Simulation summary

| Formula | Symmetry | Theory | Result | experimental value |
|---|---|---|---|---|
| RbF | P63/mmc | DFT-PBE | volume 28.5 Å³/atom | RbF (Fm-3m): volume 22.43 Å³/atom (diffraction) |
| HfGeO4 (hafnium germanate) | #65 | HSEsol | calculated electronic band gap 3.28 eV | - |